formula	symmetry	system	measured	theory	remark	result
NbMoS3Se	P3m1	-1.2% biaxial strain in the (10-10) plane	-	rev-vdW-DF2	-	calculated E_gap 0.00 eV
Nb4AlC3	P63/mmc	at 4 GPa	-	DFT (PBEsol)	-	N(E) within ~0.4 eV of EF 0.285 states/eV per atom
alpha-cobalt	P63/mmc	-	-	DFT (PBEsol)	-	minimum optical phonon frequency ω_min at the Γ point (imaginary modes negative) 161.6 1/cm
CsKPb2Cl6	P4/mmm	-	-	PET-OMat-S+D3(BJ) (machine-learned potential)	without LO-TO splitting	highest optical phonon frequency at Γ 255 1/cm
gold	Fm-3m	-	volume = 16.96 Å³/atom (diffraction)	RPBE	-	volume per atom 18.8 Å3/atom
ordered Ge0.8125Si0.1875	Cm	-1.5% uniaxial strain along [010]	-	DFT (LDA)	doubtful: the gap is so narrow that the bands may be crossed or inverted	calculated E_gap 0.02 eV
Mn3AgN	P-4m2	-1% biaxial strain in the (001) plane	unstrained Mn3AgN (Pm-3m): volume = 12.99 Å³/atom (diffraction)	PET-OMat-S (machine-learned potential)	doubtful	volume per atom 12.7 Å3/atom
Pt2Pd4GeSi2	Amm2	-1.6% uniaxial strain along [001]	-	SevenNet-l3i5 (machine-learned potential)	-	energy relative to the unstrained structure 0.895 meV/atom; uniaxial tensile stress (negative in compression) -1.196 GPa
ordered Hf0.5Ti0.5O2	C2/m	-	-	DFT (PBEsol)	-	minimum first-shell distance around Ti 1.876 Å; longest Ti–X distance (X = first-shell neighbor) 2.153 Å
ordered Ge0.5Si0.5O2	Cmmm	-2.4% uniaxial strain along [100]	-	DFT (PBEsol)	without LO-TO splitting	highest optical phonon frequency at Γ 900 1/cm
ordered Sn1.5Ge0.5SiN4	Pm	-0.75% biaxial strain in the (001) plane	-	DFT (PBE)	-	longest Sn–X distance (X = first-shell neighbor) 2.116 Å; (001) out-of-plane strain 0.568 %
AlBNAs	P-6m2	-	-	DFT (LDA)	-	conduction-band effective mass 0.15 m_e
Sn2GeSi	P-4m2	-	-	PBE+D3	-	bulk modulus K 52 GPa
aluminum orthophosphate	I-4	+1% biaxial strain in the (001) plane	unstrained AlPO4 (I-4): a = 4.85, c = 6.6 Å (diffraction); unstrained AlPO4 (rhombohedral): density = 2.56 g/cm³ (298 K)	DFT (r2SCAN)	-	unit-cell edge length a 5.047 Å; lattice parameter c 7.353 Å; density 2.162 g cm⁻³; mean nearest-neighbor separation 1.562 Å; minimum first-shell distance around O 1.527 Å; longest O–X distance (X = first-shell neighbor) 1.527 Å
NiPd	P4mm	-	-	MEAM (force field)	-	Hill-averaged shear modulus GH 65.81 GPa; Hill-averaged Young's modulus 176.8 GPa; frequency of the highest optical mode at Γ in the computed cell 266.4 1/cm; energy relative to the P4/mmm ordering with 22% unlike pairs -8.989 meV/atom; Poisson's ratio (Voigt–Reuss–Hill average) 0.343; polycrystalline longitudinal elastic wave velocity vl 5.114 km/s
ordered Ge0.5Sn0.5O2	P-4m2	-	-	DFT (PBE)	doubtful: the cell is unstable against strain in DFT	elastic modulus C11 181.2 GPa; elastic modulus C12 266.0 GPa; elastic modulus C13 79.72 GPa; elastic modulus C33 106.4 GPa; elastic modulus C44 -31.68 GPa